Computed values

face-centered cubic Cu | PBEsol | mean atomic volume 11 A^3/atom [observed: volume 11.58 Å³/atom (diffraction)]
TiVGe₂Si₂ (F222) | r²SCAN | mean atomic volume 14 A^3/atom
Co₃CdN (Pm3̄m) | PBE | mean atomic volume 11 A^3/atom [observed: volume 11.34 Å³/atom (diffraction)]
CdSiSe₂ (P6̄m2), -2% uniaxial deformation along [0001] | LDA | mean atomic volume 25 A^3/atom